PET-OMat-S (machine-learned potential) predicts that cubic cesium tantalum chloride (CsTaCl6) [#216] (remark: without LO-TO splitting) has a highest optical phonon frequency at Γ of 359 1/cm. DFT (r2SCAN) predicts that orthorhombic intermetallic VMnIrNi [#47] (remark: doubtful; without LO-TO splitting) has a highest optical phonon frequency at Γ of 280 1/cm. SevenNet-l3i5 (machine-learned potential) predicts that In3Ga2Sb5 [C2] (remark: without LO-TO splitting) has a highest optical phonon frequency at Γ of 181 1/cm. SevenNet-l3i5 (machine-learned potential) predicts that tetragonal cesium barium fluoride (Cs2BaF4) [#139] (remark: without LO-TO splitting) has a highest optical phonon frequency at Γ of 293 1/cm. DFT (PBEsol) gives rhombohedral ordered Mg0.2Cd0.8S0.6Se0.4 [#160] (remark: without LO-TO splitting) a highest optical phonon frequency at Γ of 355 1/cm. rVV10 predicts that triclinic C8H6N2O2Te4 [#2] (remark: without LO-TO splitting) has a highest optical phonon frequency at Γ of 3055 1/cm. EAM (force field) predicts that tetragonal intermetallic Fe4PtPd3 [#123] (remark: without LO-TO splitting) has a highest optical phonon frequency at Γ of 242 1/cm. MACE-MPA-0+D3(BJ) (machine-learned potential) gives monoclinic C8H5NiS5 [#4] (pressurized to 3 GPa) (remark: doubtful: it relaxed to a cell whose proportions differ from the given one's by over 8%; without LO-TO splitting) a highest optical phonon frequency at Γ of 3171 1/cm. DFT (PBEsol) predicts that tetragonal yttrium scandium rhodium telluride (YScRh2Te2) [#115] (remark: without LO-TO splitting) has a highest optical phonon frequency at Γ of 229 1/cm. PET-OMAD-S (machine-learned potential) gives tetragonal ordered LiAl0.5Ga0.5Se2 [#82] (remark: without LO-TO splitting) a highest optical phonon frequency at Γ of 359 1/cm. SevenNet-l3i5 (machine-learned potential) gives tetragonal intermetallic Zr8Mo [#139] (remark: doubtful: it relaxed to a cell whose proportions differ from the given one's by over 8%; without LO-TO splitting) a highest optical phonon frequency at Γ of 181 1/cm. DFT (PBEsol) gives orthorhombic NaAu3ZrSe2S2 [#35] (remark: without LO-TO splitting) a highest optical phonon frequency at Γ of 371 1/cm. DFT (PBEsol) predicts that tetragonal intermetallic YTaGa [#129] (remark: without LO-TO splitting) has a highest optical phonon frequency at Γ of 206 1/cm. SevenNet-l3i5 (machine-learned potential) gives orthorhombic iridium copper carbide (IrCuC4) [#65] (remark: without LO-TO splitting) a highest optical phonon frequency at Γ of 875 1/cm. DFT (PBEsol) predicts that rhombohedral ordered Mg0.8Hg0.2Te [#166] (remark: without LO-TO splitting) has a highest optical phonon frequency at Γ of 271 1/cm. hybrid DFT (HSE06) predicts that orthorhombic Sc2AsSe [#59] (remark: without LO-TO splitting) has a highest optical phonon frequency at Γ of 275 1/cm. PET-OMAD-S (machine-learned potential) gives monoclinic intermetallic Ag5Al2 [#15] (remark: without LO-TO splitting) a highest optical phonon frequency at Γ of 255 1/cm. MACE-MPA-0 (machine-learned potential) gives tetragonal magnesium scandium zirconium oxide (MgSc2ZrO) [#123] (remark: without LO-TO splitting) a highest optical phonon frequency at Γ of 400 1/cm. DFT (PBEsol) predicts that Mo2NbGe2 [P4/mbm] (remark: without LO-TO splitting) has a highest optical phonon frequency at Γ of 297 1/cm. SevenNet-0 (machine-learned potential) predicts that V2MoIr9 [P4/mmm] (remark: without LO-TO splitting) has a highest optical phonon frequency at Γ of 230 1/cm. MACE-MPA-0 (machine-learned potential) predicts that SnGe3Si6 [Imm2] (remark: without LO-TO splitting) has a highest optical phonon frequency at Γ of 398 1/cm. PET-OMat-S (machine-learned potential) predicts that tetragonal intermetallic TaMn4Al3 [#123] (remark: without LO-TO splitting) has a highest optical phonon frequency at Γ of 326 1/cm. MACE-MPA-0 (machine-learned potential) gives trigonal beryllium cadmium mercury selenide (BeCdHgSe3) [#156] (remark: without LO-TO splitting) a highest optical phonon frequency at Γ of 507 1/cm. PET-OMat-S (machine-learned potential) gives trigonal ScAl6BN8 [#156] (remark: without LO-TO splitting) a highest optical phonon frequency at Γ of 1104 1/cm. rev-vdW-DF2 predicts that PbMgSe2 [Pmmn] (remark: without LO-TO splitting) has a highest optical phonon frequency at Γ of 324 1/cm. optB88-vdW predicts that hexagonal lithium hydride (LiH) [#194] (remark: without LO-TO splitting) has a highest optical phonon frequency at Γ of 1005 1/cm. Experiment gives LiH (Fm-3m) a highest zone-centre phonon of 590.4 cm⁻¹ (zone-centre TO phonon). MACE-MPA-0 (machine-learned potential) predicts that monoclinic intermetallic Ag3Sn2 [#12] (remark: doubtful; without LO-TO splitting) has a highest optical phonon frequency at Γ of 162 1/cm. DFT (PBEsol) gives monoclinic lead magnesium selenide (PbMg5Se6) [#12] (remark: without LO-TO splitting) a highest optical phonon frequency at Γ of 289 1/cm. DFT (PBEsol) gives orthorhombic HfTi3SiC2 [#63] (remark: without LO-TO splitting) a highest optical phonon frequency at Γ of 634 1/cm. vdW-DF3-opt2 predicts that AlB2 [P6/mmm] (remark: without LO-TO splitting) has a highest optical phonon frequency at Γ of 970 1/cm. When it is measured, the highest zone-centre phonon is 980 cm⁻¹ (hexagonal AlB2-type, Raman scattering). PET-MAD-S 1.6 (machine-learned potential) predicts that monoclinic In6AlAsP2Sb4 [#8] (remark: without LO-TO splitting) has a highest optical phonon frequency at Γ of 376 1/cm. PET-MAD-S 1.6 (machine-learned potential) gives monoclinic ordered Zn0.2Cd0.8Se0.4Te0.6 [#8] (remark: without LO-TO splitting) a highest optical phonon frequency at Γ of 198 1/cm.